Computed values

Task: estimate the r2SCAN+rVV10 result for chalcopyrite MgSiAs₂ (space group I4̄2d).
Answer: BTE-calculated LTC along the a axis at 300 K using r2SCAN 19.69 W/m-K, component of the lattice thermal conductivity tensor along b at 300 K (DFT-r2SCAN, BTE) 19.69 W/m-K, c-axis κ_lat at 300 K from first-principles Boltzmann transport (r²SCAN) 19.88 W/m-K, phonon mean-free-path at a normalised accumulated thermal conductivity of 0.5 at 300 K (Peierls–Boltzmann equation, r²SCAN) 220.3 nm, average LTC at 300 K excluding isotope scattering, from r2SCAN Boltzmann transport calculations 19.98 W/m-K and 4ph scattering rate Γ_4ph normalised by the total rate for heat-carrying modes at 300 K (BTE with r2SCAN force constants) 10.7 %

Q: What does r2SCAN meta-GGA give for ilmenite-type NaNbO₃?
A: The BTE-calculated LTC along the a axis at 300 K using r2SCAN is 6.08 W/m-K, the component of the lattice thermal conductivity tensor along b at 300 K (DFT-r2SCAN, BTE) is 6.08 W/m-K, the c-axis κ_lat at 300 K from first-principles Boltzmann transport (r²SCAN) is 2.89 W/m-K, the phonon mean-free-path at a normalised accumulated thermal conductivity of 0.5 at 300 K (Peierls–Boltzmann equation, r²SCAN) is 22.5 nm, the average LTC at 300 K excluding isotope scattering, from r2SCAN Boltzmann transport calculations is 5.02 W/m-K and the four-phonon contribution to the total scattering rate of heat-carrying phonons at 300 K (r2SCAN) is 7.6 %.

Task: estimate the r2SCAN meta-GGA result for CsLi2BS3 (space group Pnma).
Answer: BTE-calculated LTC along the a axis at 300 K using r2SCAN 0.55 W/m-K, component of the lattice thermal conductivity tensor along b at 300 K (DFT-r2SCAN, BTE) 0.67 W/m-K, c-axis κ_lat at 300 K from first-principles Boltzmann transport (r²SCAN) 0.59 W/m-K, phonon mean-free-path at a normalised accumulated thermal conductivity of 0.5 at 300 K (Peierls–Boltzmann equation, r²SCAN) 2.2 nm, average LTC at 300 K excluding isotope scattering, from r2SCAN Boltzmann transport calculations 0.62 W/m-K and 4ph scattering rate Γ_4ph normalised by the total rate for heat-carrying modes at 300 K (BTE with r2SCAN force constants) 21.3 %

Q: What does r2SCAN+rVV10 give for chalcopyrite AgGaS2 (space group I-42d)?
A: The BTE-calculated LTC along the a axis at 300 K using r2SCAN is 0.97 W/m-K, the component of the lattice thermal conductivity tensor along b at 300 K (DFT-r2SCAN, BTE) is 0.97 W/m-K, the c-axis κ_lat at 300 K from first-principles Boltzmann transport (r²SCAN) is 0.85 W/m-K, the phonon mean-free-path at a normalised accumulated thermal conductivity of 0.5 at 300 K (Peierls–Boltzmann equation, r²SCAN) is 5.9 nm, the average LTC at 300 K excluding isotope scattering, from r2SCAN Boltzmann transport calculations is 0.93 W/m-K and the 4ph scattering rate Γ_4ph normalised by the total rate for heat-carrying modes at 300 K (BTE with r2SCAN force constants) is 34.0 %.
In the lab, it shows a thermal conductivity of 1.5 W/(m K) (in the basal plane, 300 K) and a thermal conductivity of 1.4 W/(m K) (along c, 300 K).

Task: estimate the r2SCAN meta-GGA result for monoclinic wolframite ScNbO₄.
Answer: BTE-calculated LTC along the a axis at 300 K using r2SCAN 8.79 W/m-K, component of the lattice thermal conductivity tensor along b at 300 K (DFT-r2SCAN, BTE) 5.69 W/m-K, c-axis κ_lat at 300 K from first-principles Boltzmann transport (r²SCAN) 10.44 W/m-K, phonon mean-free-path at a normalised accumulated thermal conductivity of 0.5 at 300 K (Peierls–Boltzmann equation, r²SCAN) 22.7 nm, average LTC at 300 K excluding isotope scattering, from r2SCAN Boltzmann transport calculations 8.31 W/m-K and 4ph scattering rate Γ_4ph normalised by the total rate for heat-carrying modes at 300 K (BTE with r2SCAN force constants) 3.8 %

Q: What does r2SCAN meta-GGA give for langasite-type Ba₃Ga₃TaSi₂O₁₄?
A: The BTE-calculated LTC along the a axis at 300 K using r2SCAN is 2.42 W/m-K, the component of the lattice thermal conductivity tensor along b at 300 K (DFT-r2SCAN, BTE) is 2.42 W/m-K, the c-axis κ_lat at 300 K from first-principles Boltzmann transport (r²SCAN) is 3.72 W/m-K, the phonon mean-free-path at a normalised accumulated thermal conductivity of 0.5 at 300 K (Peierls–Boltzmann equation, r²SCAN) is 46.4 nm, the average LTC at 300 K excluding isotope scattering, from r2SCAN Boltzmann transport calculations is 2.87 W/m-K and the 4ph scattering rate Γ_4ph normalised by the total rate for heat-carrying modes at 300 K (BTE with r2SCAN force constants) is 9.5 %.

Q: What does r2SCAN meta-GGA give for GaSb?
A: The BTE-calculated LTC along the a axis at 300 K using r2SCAN is 37.98 W/m-K, the component of the lattice thermal conductivity tensor along b at 300 K (DFT-r2SCAN, BTE) is 37.98 W/m-K, the c-axis κ_lat at 300 K from first-principles Boltzmann transport (r²SCAN) is 37.98 W/m-K, the phonon mean-free-path at a normalised accumulated thermal conductivity of 0.5 at 300 K (Peierls–Boltzmann equation, r²SCAN) is 660.0 nm, the average LTC at 300 K excluding isotope scattering, from r2SCAN Boltzmann transport calculations is 38.84 W/m-K and the 4ph scattering rate Γ_4ph normalised by the total rate for heat-carrying modes at 300 K (BTE with r2SCAN force constants) is 18.6 %.
In experiments on it, the thermal conductivity is 0.35 W/(cm K) (zincblende, 300 K) and the thermal conductivity is 32 W/(m K).

Task: estimate the r2SCAN meta-GGA result for CuVF₆ (space group P1̄) (remark: without scattering by spins).
Answer: BTE-calculated LTC along the a axis at 300 K using r2SCAN 4.15 W/m-K, component of the lattice thermal conductivity tensor along b at 300 K (DFT-r2SCAN, BTE) 3.18 W/m-K, c-axis κ_lat at 300 K from first-principles Boltzmann transport (r²SCAN) 6.10 W/m-K, average LTC at 300 K excluding isotope scattering, from r2SCAN Boltzmann transport calculations 4.11 W/m-K and LTC in the direction of easiest heat flow at 300 K from the phonon Boltzmann equation at the r2SCAN level 6.11 W/m-K

Task: estimate the r2SCAN+rVV10 result for NaZn₂AlS₄ (space group I4̄2m).
Answer: BTE-calculated LTC along the a axis at 300 K using r2SCAN 5.86 W/m-K, component of the lattice thermal conductivity tensor along b at 300 K (DFT-r2SCAN, BTE) 5.86 W/m-K, c-axis κ_lat at 300 K from first-principles Boltzmann transport (r²SCAN) 4.98 W/m-K, phonon mean-free-path at a normalised accumulated thermal conductivity of 0.5 at 300 K (Peierls–Boltzmann equation, r²SCAN) 65.7 nm, average LTC at 300 K excluding isotope scattering, from r2SCAN Boltzmann transport calculations 5.65 W/m-K and 4ph scattering rate Γ_4ph normalised by the total rate for heat-carrying modes at 300 K (BTE with r2SCAN force constants) 13.8 %

Q: What does r2SCAN meta-GGA give for Lu₂(CN₂)₃ (space group R3̄c)?
A: The BTE-calculated LTC along the a axis at 300 K using r2SCAN is 2.82 W/m-K, the component of the lattice thermal conductivity tensor along b at 300 K (DFT-r2SCAN, BTE) is 2.82 W/m-K, the c-axis κ_lat at 300 K from first-principles Boltzmann transport (r²SCAN) is 4.74 W/m-K, the phonon mean-free-path at a normalised accumulated thermal conductivity of 0.5 at 300 K (Peierls–Boltzmann equation, r²SCAN) is 19.1 nm, the average LTC at 300 K excluding isotope scattering, from r2SCAN Boltzmann transport calculations is 3.46 W/m-K and the 4ph scattering rate Γ_4ph normalised by the total rate for heat-carrying modes at 300 K (BTE with r2SCAN force constants) is 38.0 %.

Task: estimate the r2SCAN+rVV10 result for ordered AgAlTe₁.₅S₀.₅ (space group C2).
Answer: BTE-calculated LTC along the a axis at 300 K using r2SCAN 0.98 W/m-K, component of the lattice thermal conductivity tensor along b at 300 K (DFT-r2SCAN, BTE) 1.01 W/m-K, c-axis κ_lat at 300 K from first-principles Boltzmann transport (r²SCAN) 0.98 W/m-K, phonon mean-free-path at a normalised accumulated thermal conductivity of 0.5 at 300 K (Peierls–Boltzmann equation, r²SCAN) 20.9 nm, average LTC at 300 K excluding isotope scattering, from r2SCAN Boltzmann transport calculations 0.95 W/m-K and 4ph scattering rate Γ_4ph normalised by the total rate for heat-carrying modes at 300 K (BTE with r2SCAN force constants) 25.2 %

Task: estimate the r2SCAN+rVV10 result for RbAgHfTe3 (space group P21/m).
Answer: BTE-calculated LTC along the a axis at 300 K using r2SCAN 0.60 W/m-K, component of the lattice thermal conductivity tensor along b at 300 K (DFT-r2SCAN, BTE) 1.64 W/m-K, c-axis κ_lat at 300 K from first-principles Boltzmann transport (r²SCAN) 0.75 W/m-K, phonon mean-free-path at a normalised accumulated thermal conductivity of 0.5 at 300 K (Peierls–Boltzmann equation, r²SCAN) 23.1 nm, average LTC at 300 K excluding isotope scattering, from r2SCAN Boltzmann transport calculations 1.07 W/m-K and 4ph scattering rate Γ_4ph normalised by the total rate for heat-carrying modes at 300 K (BTE with r2SCAN force constants) 9.0 %